DFT results

Compound & Symmetry & System & experiment & Theory & Remark & Result \\
\hline
monoclinic AgZnBi & C2/m & - & - & PBEsol & - & lowest optical phonon frequency at Γ (imaginary shown as negative) 45.79 cm⁻¹ \\
cubic ScAg₂Zn & Fm3̄m & - & - & HSE06 & - & lowest optical phonon frequency at Γ (imaginary shown as negative) 91.01 cm⁻¹ \\
Zr2Al & P-62m & - & - & PET-MAD-S 1.6 (machine-learned potential) & - & V/N 21.3 A^3/atom \\
tetragonal BaRuAs & P4/nmm & -1% (001) biaxial strain & - & WC & doubtful: it relaxed to a cell whose proportions differ from the given one's by over 8% & average DOS within approximately ±0.2 eV of the Fermi level 0.779 states/eV per atom; strain energy per atom 1.687 meV atom⁻¹; mean in-plane stress (negative in compression) -1.048 GPa \\
chalcopyrite zinc germanium diarsenide & - & +3.6% (110) biaxial strain & unstrained ZnGeAs2 (I-42d): volume 22.40 Å³/atom (diffraction) & LDA & - & V/N 22.9 A^3/atom \\
rhombohedral NaCaSeCl & R3m & - & - & PET-OMat-S (machine-learned potential) & - & V/N 26.2 A^3/atom \\
tetragonal Cs₂SnCl₃I & I4mm & - & - & LDA & doubtful & mean electronic dielectric constant ε_∞ 4.279; static refractive index n(0) averaged over directions 2.068; lowest optical phonon frequency at Γ (imaginary shown as negative) 20.09 cm⁻¹ \\
rhombohedral CNH₆F & R3m & +1% (0001) biaxial strain & - & rVV10 & - & lowest optical phonon frequency at Γ (imaginary shown as negative) 130.5 cm⁻¹ \\